First-principles data

Task: estimate the mTASK result for a sheet of InSiS3 in C2/m (2-layer-thick film).
Answer: calculated E_g^dir 2.659 eV

Task: estimate the HSE06+D3 result for ZnAs2F12 in P-1.
Answer: calculated E_g^dir 6.906 eV

Task: estimate the DFT (PBEsol) result for Mg2Cd2S3Te(11-20) in R3m (10.5 Å thick).
Answer: calculated E_g^dir 1.532 eV

Q: What does sX-LDA give for the (010) surface of TlGeI3 in Pnma (4.3 Å film)?
A: The calculated E_g^dir is 3.083 eV.

Q: What does HSEsol give for GeSi5(010) in Pmn2_1 (11.6 Å layer with hydrogen surface passivation)?
A: The calculated E_g^dir is 1.496 eV.

Task: estimate the HSE12s result for In3Al2PSb4 in R3m.
Answer: calculated E_g^dir 0.243 eV

Task: estimate the HSEsol result for MgAgCl3(10-11) in R-3 (10.7 Å thick).
Answer: calculated E_g^dir 4.574 eV

Task: estimate the r2SCAN meta-GGA result for CaAgBi(10-10) in P6_3mc (4.2 Å thick).
Answer: calculated E_g^dir 0.664 eV

Task: estimate the HISS result for K3Na2I5 in Immm.
Answer: calculated E_g^dir 5.061 eV

Q: What does HSE06 hybrid DFT give for Rb2CaBr4 in C2/m?
A: The calculated E_g^dir is 5.327 eV.

Task: estimate the HSE03 result for a sheet of HfPtS3Se in Pm (2 layers).
Answer: calculated E_g^dir 1.623 eV and m_h* (harmonic average over directions) 0.610 m_0

Q: What does HSE06 hybrid DFT give for a (001) film of NaSbS2 (about 11 Å thick, with Tl for the outermost Na)?
A: The calculated E_g^dir is 0.727 eV.

Task: estimate the HSEsol result for Sc2Se2Te(100) in Immm (5.9 Å thick).
Answer: calculated E_g^dir 0.894 eV

Q: What does DFT (PBEsol) give for the (100) surface of Cu2SiS3 in Imm2 (10.9 Å film)?
A: The calculated E_g^dir is 0.560 eV.
When bulk Cu2SiS3 (Cc) is measured, the band gap is 2.56 eV (powder).

Task: estimate the HSE06 hybrid DFT result for the (10-11) surface of Hf2CN4 in P-3m1 (14.2 Å film).
Answer: calculated E_g^dir 3.883 eV

Q: What does HSE06+D3 give for Bi2Sb2S3Te3 in P2/m?
A: The calculated E_g^dir is 0.435 eV.

Q: What does BEEF-vdW give for germanium disulphide(100) in Fdd2 (6.4 Å thick)?
A: The calculated E_g^dir is 1.494 eV.

Q: What does HSE06@PBE give for a sheet of AlSe in P63mc (4 layers)?
A: The calculated E_g^dir is 3.086 eV.

Task: estimate the HSE06@PBE result for the (010) surface of GeSiO4 in Pc (21.2 Å film).
Answer: calculated E_g^dir 4.959 eV

Q: What does HSE06 hybrid DFT give for InGa4As4Sb(010) in Cm (6.2 Å thick)?
A: The calculated E_g^dir is 1.190 eV.

Q: What does DFT (PBEsol) give for the (010) surface of BiAsS3 in Pnma (3.8 Å film)?
A: The calculated E_g^dir is 2.118 eV.

Q: What does HISS give for CsHgBrI2(100) in P2_1/m (7.8 Å thick)?
A: The calculated E_g^dir is 4.098 eV.

Q: What does DFT-LDA give for CaSn2Te3(11-20) in P-3m1 (11.1 Å thick)?
A: The calculated E_g^dir is 0.382 eV.

Q: What does HSE06 hybrid DFT give for Cs2Hg3Ge2S8(110) in P-1 (8.0 Å thick)?
A: The calculated E_g^dir is 2.939 eV.